Compound	Symmetry	Case	Method	Remark	Formation energy [eV per atom]	experimental value
HfW<sub>2</sub>N	P4/nmm	-	DFT (r2SCAN)	-	-0.9	-
Hf<sub>5</sub>S<sub>4</sub>	I4/m	-	vdW-DF2	-	-1.1	-
SrCaZr<sub>2</sub>O<sub>6</sub>	Pmn2<sub>1</sub>	-	TM	doubtful: it includes the strain energy of another functional's geometry	-3.4	-
Cs2TeCl4Br2	I4/mmm	-	vdW-DF3-opt1	-	-1.5	-
Sb<sub>3</sub>AsS<sub>6</sub>	P2<sub>1</sub>/m	-	r2SCAN+D3(BJ)	doubtful: it includes the strain energy of another functional's geometry	-0.3	-
FePt5	P4/mmm	-	DFT-PBEsol	-	-0.1	-
ZnHgAs<sub>2</sub>P<sub>2</sub>	C2	ordered, space group C2, 83% unlike pairs	DFT (r2SCAN)	doubtful: it includes the strain energy of another functional's geometry	0.0	-
LaZnAl	P63mc	-	PET-MAD-S 1.6 (machine-learned potential)	doubtful: it relaxed to a cell whose proportions differ from the given one's by over 8%	-0.5	-
NbPtSTe<sub>3</sub>	P3m1	-	r2SCAN+SOC	doubtful: it includes the strain energy of another functional's geometry	-0.5	-
Pb<sub>3</sub>Hg<sub>2</sub>S<sub>4</sub>Te	R3m	-	DFT (LDA)	doubtful: it includes the strain energy of another functional's geometry	-0.4	-
FeCo2Ga	Fm-3m	-	DFT-PBEsol	-	-0.2	formation enthalpy = -103 kJ/mol (give or take 0.027, at 298 K, by direct synthesis calorimetry)
BeHg<sub>4</sub>Se<sub>5</sub>	I-4	-	WC	doubtful: it includes the strain energy of another functional's geometry	-0.3	-
BiCsSe2	R-3m	-	DFT (r2SCAN)	-	-0.9	-
IrPtPd<sub>4</sub>Au<sub>2</sub>	I4/mmm	-	hybrid DFT (HSE06)	-	0.0	-
BaPbHf<sub>2</sub>O<sub>6</sub>	Pmm2	-	DFT (LDA)	doubtful: it includes the strain energy of another functional's geometry	-3.3	-
AgCu<sub>3</sub>Se<sub>2</sub>	C2/m	-	N12	doubtful: it includes the strain energy of another functional's geometry	-0.1	-
Re<sub>2</sub>MoSe<sub>4</sub>Te<sub>2</sub>	P3m1	-	DFT (LDA)	doubtful: it includes the strain energy of another functional's geometry	-0.1	-
Zr<sub>2</sub>NiAu	Pmc2<sub>1</sub>	-	MACE-MPA-0 (machine-learned potential)	-	-0.4	-
Na<sub>2</sub>MgHgF<sub>6</sub>	R3	ordered, space group R3, 50% unlike pairs	vdW-DF	doubtful: it includes the strain energy of another functional's geometry	-3.0	-
Ca<sub>2</sub>TaZrO<sub>6</sub>	R3	-	MS-PBEl	doubtful: it includes the strain energy of another functional's geometry	-3.0	-
titanium disulfide (TiS<sub>2</sub>)	P6<sub>3</sub>/mmc	-	RPA@r2SCAN	-	-1.3	TiS2 (hexagonal, P-3m1): formation enthalpy = -407.1 kJ/mol (298 K)
Ti<sub>3</sub>Co<sub>3</sub>RuAl	C222<sub>1</sub>	-	DFT (LDA)	doubtful: it includes the strain energy of another functional's geometry	-0.6	-
potassium hexafluororhenate(IV) (K<sub>2</sub>ReF<sub>6</sub>)	P-3m1	-	SevenNet-0+D3(BJ) (machine-learned potential)	-	-2.5	-
inverse Heusler Fe<sub>2</sub>CoSi	-	-	DFT (LDA)	doubtful: it includes the strain energy of another functional's geometry	-0.4	-